Compound, Symmetry, System, expt., Functional, Remark, Result
monoclinic Ge₅P₆Se₅, "Pm, #6", -, -, HSE06, -, calculated VBM–CBM gap 0.7 eV
monoclinic PbPd₃O₈, "Pm, #6", temperature: 300, -, r2SCAN, -, "LTC in the direction of easiest heat flow at 300 K from the phonon Boltzmann equation at the r2SCAN level 42.58 W/m-K; average lattice thermal conductivity κL at 300 K without isotope scattering (Boltzmann transport equation, r2SCAN) 18.84 W/m-K; r2SCAN BTE 4ph share of heat-carrying phonon scattering at T = 300 K 6.9 %; r2SCAN BTE mean free path Λ50 at 50% thermal conductivity accumulation at 300 K 43.7 nm; aa component of the lattice thermal conductivity tensor at 300 K (BTE with r2SCAN force constants) 2.61 W/m-K; b-axis lattice thermal conductivity at 300 K from the Boltzmann transport equation with r2SCAN 42.58 W/m-K"
ScTi2W2MoC6, P63/mmc, -, -, r2SCAN, -, magnetic moment 0.0 Bohr magnetons per atom
hexagonal W₃MoC₃, "P6₃mc, #186", -, -, r2SCAN, -, magnetic moment 0.0 Bohr magnetons per atom
ε-Fe₂O₃, -, -, volume 10.56 Å³/atom (diffraction), r²SCAN+U, -, cell volume per atom 11 A^3/atom
monoclinic K₂CdZn₂GeTe₆(111̄) slab, "C2/c, #15", -, -, r2SCAN, -, surface energy 0.2 J/m^2
SrPa2B2O8, R-3m, -, -, "r²SCAN+rVV10, with PBEsol+U's ε∞", -, highest Γ-point phonon frequency including LO–TO splitting 1013 1/cm
GdAlNb2O6, C2, (010) surface, -, r2SCAN, may be polar, surface energy 1.9 J/m^2
tetragonal CaAu₂O₆, "P4₂/mnm, #136", -, -, r2SCAN, -, magnetic moment 0.0 Bohr magnetons per atom
cubic Co₃O₄, "Fd3̄m, #227", -, "bulk modulus 190.5 GPa (polycrystal, 295 K, resonant ultrasound spectroscopy)", r²SCAN+U, -, incompressibility 220 GPa
orthorhombic InZrF₅, "Cmce, #64", wavelength: 193, -, "HSE06 with independent particles, at long wavelengths", -, "static refractive index (HSE06, independent-particle approximation) 1.75; zero-frequency IPA birefringence from the HSE06 band structure 0.035"
cubic Cs₂Sn₂Te₃, "I2₁3, #199", -, -, HSE06, -, calculated VBM–CBM gap 1.2 eV